{"formula": "cubic LaAlO3", "sg": "Pm-3m", "case": "+1.6% uniaxial strain along [111]", "measured": "unstrained LaAlO3 (Pm-3m): volume = 11.11 Å³/atom (diffraction)", "xc": "PBE", "cell volume per atom [Å³/atom]": 11.2}
{"formula": "PbCdSeTe", "sg": "R3m, no. 160", "xc": "MACE-MPA-0 (machine-learned potential)", "cell volume per atom [Å³/atom]": 29.4}
{"formula": "Cd2SeTe", "sg": "P3m1", "xc": "PBE+D3(BJ)", "cell volume per atom [Å³/atom]": 31.2}
{"formula": "CoNi2Si6", "sg": "Immm", "case": "+1.5% biaxial strain in the (001) plane", "xc": "PBEsol", "cell volume per atom [Å³/atom]": 13.0}
{"formula": "TaW₂HfSe₈", "sg": "P6̄m2, no. 187", "xc": "PBE+D3(BJ)", "cell volume per atom [Å³/atom]": 21.2}
{"formula": "Cs₂PbF₆", "sg": "Fm3̄m, no. 225", "case": "pressure: 1 GPa", "xc": "PET-OMAD-S (machine-learned potential)", "cell volume per atom [Å³/atom]": 20.5}
{"formula": "ordered GaP₀.₅Sb₀.₅", "sg": "P4̄m2, no. 115", "xc": "r2SCAN", "cell volume per atom [Å³/atom]": 24.3}
{"formula": "tetragonal SrSnO₃", "measured": "SrSnO3 (Pnma): volume = 13.13 Å³/atom (diffraction)", "xc": "MACE-MPA-0 (machine-learned potential)", "cell volume per atom [Å³/atom]": 13.7}